DFT results

AlCo₂Zr [Pm3̄m] by MACE-MPA-0 (machine-learned potential) → volume 13.9 Å³/atom
Sm3SbO3 [C2/m] by PET-OMat-S (machine-learned potential) → volume 20.3 Å³/atom [experiment: volume = 19.74 Å³/atom (293 K, diffraction)]